Computed values

According to optB86b-vdW, CaPtIn2 (Cmcm) has a V/N of 23 Å3/atom.
According to Boltzmann equation in r2SCAN, KLa2NbO6 (C2/m) has an off-diagonal fraction κOD/κL at 300 K (BTE, r2SCAN) of 11.06 %, a max/min LTC anisotropy at 300 K (DFT-r2SCAN + BTE) of 1.52, a lattice thermal conductivity along the least conductive direction at 300 K (r2SCAN) of 3.02 W/(m K), an average relative linewidth ⟨Γ/ω⟩ at 300 K from the r2SCAN phonon Boltzmann equation of 2.41 % and an average κL at 300 K (BTE, r2SCAN) of 3.85 W/(m K).
According to r2SCAN, the Ba5Al9(0001) surface (R-3m) has a surface energy γ of 0.5 J m-2.
According to r2SCAN, Mg2Pd2Ga (C2/c) has a magnetic moment of 0.0 μB/atom.
As measured, Ca2Si (Pnma) has a refractive index of 3.53 (film, transmission and reflection spectra). According to an independent-particle absorption spectrum (r2SCAN+rVV10, shifted to HSE06's gap), orthorhombic Ca2Si has a computed optical absorption edge minus bandgap of 0.44 eV, a Δn at 589 nm of 1.169 and a n at 589 nm of 4.56.
At the r2SCAN level, the In2SnTe(102) surface (I-42d) shows a surface energy γ of 0.4 J m-2.
According to r2SCAN, 1T'-TaTe2 (C2/m) has a min. plasma freq. over all directions of 1.45 eV, a plasma frequency maximized over polarization directions of 3.53 eV, a Drude plasma frequency for E ∥ a of 1.47 eV, an ωp (E ∥ b) of 3.53 eV, an intraband plasma frequency for c-axis polarisation of 1.49 eV and a vF (rms) of 4.08 10⁵ m/s.
According to r2SCAN, the Ba4GaO(11-1) surface (P21/m) has a surface energy γ of 0.3 J m-2.
At the r2SCAN+U level, CoNb2O6 (Pbcn) (remark: the magnetic order is undecided) shows a magnetic moment of 0.3 μB/atom.
According to r2SCAN, Li2Cr2O7 (C2/c) (remark: without LO-TO splitting) has a maximum zone-center phonon frequency (no LO-TO splitting) of 1052 cm⁻¹.
According to r2SCAN, LuMn2 (Cmcm) has a computed energy band gap of 0.0 eV.
According to Boltzmann equation in PET-OMat, on a structure that the potential relaxed and DFT didn't, MgCr2O4 (Fd-3m) (temperature: 300) has an average lattice thermal conductivity at 300 K from the Boltzmann transport equation with a machine-learned potential of 51.43 W/(m K), a highest principal lattice thermal conductivity at 300 K from the Peierls–Boltzmann equation with a machine-learned force field of 51.43 W/(m K), a Boltzmann-transport lattice thermal conductivity κl along the poorest-conducting direction at 300 K from a machine-learned force field of 51.43 W/(m K), an anisotropy factor κ_lat(max)/κ_lat(min) at T = 300 K from the BTE with MLIP force constants of 1.00, a mean phonon thermal conductivity κph at 300 K for isotopically pure material (Boltzmann transport, machine-learned force field) of 52.50 W/(m K) and a mode-averaged relative phonon linewidth ⟨Γ/ω⟩ (MLFF + BTE, 300 K) of 0.40 %.
According to r2SCAN, the B2 MgPd(110) surface has a surface energy γ of 1.2 J m-2.
According to r2SCAN, the MnGaAl2(112) surface (I4/mmm) has a surface energy γ of 0.9 J m-2.
According to r2SCAN, the Y2Ni2In(061) surface (Cmmm) (no spin) has a surface energy γ of 1.3 J m-2.
At the r2SCAN+rVV10 level, Sc4Sb3Te (P63/mmc) shows a width of the spectral range with hyperbolic behavior of 0.00 eV, a C*ab of 3, a CIE L* of 70.8, a red–green coordinate a* of -3, a b* color value (+ yellow, − blue) of 2 and a minimum plasma energy over polarizations of 2.17 eV.
In experiments on PbS (Fm-3m), the volume is 25.91 Å³/atom (150 K, diffraction). At the rev-vdW-DF2 level, B1 PbS shows a V/N of 27 Å3/atom.
According to r2SCAN+rVV10, Cu9In11Se20 (I-4) has a vertical energy gap from the conduction band edge to the next band up of 0.59 eV, a minimum energy spacing between the highest and second-highest valence bands near the band edge of 0.90 eV, a smallest principal effective mass of holes of 2.05 m_e, a maximum eigenvalue of the hole effective-mass tensor of 2.66 m_e, a depth of the highest opposite-spin valence state below the valence band maximum of 0.00 eV and an energy separation to the next band at the valence band maximum of 1.28 eV.
At the HSE06, on the structure from r2SCANh level, Sc2In4O9 (P-3c1) shows an optical dielectric constant ε∞ calculated with HSE06 of 4.05.
According to r2SCAN, Si3C (P-4m2) has a V/N of 15 Å3/atom.
At the rev-vdW-DF2 level, ZrGeTe (P4/nmm) shows a magnetic moment of 0.0 μB/atom.
At the r2SCAN level, Gd3Y5O12 (P1) (remark: the magnetic order is undecided) shows a largest atomic magnetic moment of 6.85 Bohr magnetons, a saturation magnetic polarisation Js of 0.27 T and an E(lowest non-FM order) − E(FM) of -2 meV per magnetic atom.
At the r2SCAN level, the Mn3Pt(10-10) surface (P63/mmc) shows an electron work function of 4.3 eV.
According to r2SCAN, Ti2C (R-3m) has a bulk modulus B0 of 143 GPa.